When AgI3V (R3c) is calculated with r²SCAN+U+rVV10, the energy by which the lowest altermagnetic ordering is favored over its best non-AM competitor is -4.3 meV per magnetic atom.
We ran r²SCAN+U on O3ScV (P6_3mc) and found that its enthalpy of formation is -3.12 eV/atom.
We ran r²SCAN on CrFeN4ScY (C2/m) and found that its volume is 11.0 A^3/atom.
We ran r²SCAN on the (101) Al8Fe4Ho surface (I4/mmm) and found that its surface energy per unit area is 1.88 J/m^2.
We ran r²SCAN on the (102) MgSe2Zn surface (I-42d) and found that its surface energy per unit area is 0.48 J/m^2.
When RhTaMoO7 (P21212) is calculated with r²SCAN+rVV10, the volume is 11.2 A^3/atom.
When Bi4Cu3 (P-3) is calculated with the learned potential PET-MAD, at its own relaxed structure and not DFT's, the volume V after geometry optimisation with a machine-learned force field is 25.68 A^3/atom, the MLIP formation energy (MLIP-relaxed structures) is 0.092 eV/atom and the energy relative to competing phases from a machine-learning potential at its own optimized geometries is 92 meV per atom.
We ran r²SCAN on Ru4C (P-3m1) and found that its mass density is 11.50 g/cm^3, its energy relative to the most stable decomposition products is 167 meV per atom, its cohesive energy E_c is 6.39 eV/atom and its N(E_F) is 0.63 per eV per atom.
When Lu2RuO5 (P63/mmc) is calculated with r²SCAN, the enthalpy of formation is -2.69 eV/atom.
We ran r²SCAN+rVV10 on CoS6TiW2 (Pmmn) and found that its mass density is 6.80 g/cm^3, its energy relative to the most stable decomposition products is 46 meV per atom, its cohesive energy E_c is 5.50 eV/atom and its N(E_F) is 0.18 per eV per atom.
We ran r²SCAN on Fe3Mn2O24Sr4Y4Zr3 (Cc) and found that its total magnetic moment per atom is 0.00 μ_B/atom.
When CMn2V (Pnma) is calculated with r²SCAN, the B_0 is 155 GPa.
When Cd4Co2Li2NaS8Tl (P-3m1) is calculated with r²SCAN, the enthalpy of formation is -0.80 eV/atom.
We ran r²SCAN on MoNb6Ta3 (P2_1/m) and found that its total magnetic moment per atom is 0.00 μ_B/atom.
When CrGe2V (P2_1/c) is calculated with r²SCAN, the enthalpy of formation is -0.14 eV/atom.
We ran r²SCAN+rVV10 on B3La2N6Y (P-1) and found that its B_0 is 134 GPa.
We ran the RPA on formation and cohesion (on r²SCAN's orbitals) on Cu3O4V (C2/c) and found that its formation energy from exact exchange plus RPA correlation (EXX+RPA) is -1.30 eV/atom.
We ran r²SCAN on Cu3Zn2O5 (P2/m) and found that its largest site-resolved magnetic moment is 0.61 μB, its saturation magnetisation μ_0M_s is 0.00 T and its energy of the lowest non-ferromagnetic order relative to the ferromagnetic state is -56 meV per magnetic atom.
We ran r²SCAN on MnOS3Sr2 (P1) and found that its enthalpy of formation is -2.01 eV/atom.
We ran r²SCAN+rVV10 on MgP4Pd5 (Pmm2) and found that its calculated energy gap is 0.00 eV.
We ran HSE06 on Fe2GeO5 (I41/amd) and found that its calculated direct band gap is 2.67 eV and its calculated band gap with SOC is 2.61 eV.
When C3Sc4 (I-43d) is calculated with r²SCAN, the mass density is 3.84 g/cm^3, the energy relative to the most stable decomposition products is -46 meV per atom and the cohesive energy E_c is 6.21 eV/atom.
We ran r²SCANh on Be3N2 (Cmc2_1) and found that its calculated direct band gap is 4.22 eV, its mass density is 1.76 g/cm^3 and its energy relative to the most stable decomposition products is 228 meV per atom. Measurements on Be3N2 (Ia-3) find a band gap of 3.8 eV (film, ellipsometry). Measurements on Be3N2 (cubic D5_3, Ia-3) find a density of 2.73 g/cm³.
We ran HSE06 on CuF7SrZn (P2_1/c) and found that its volume is 12.8 A^3/atom.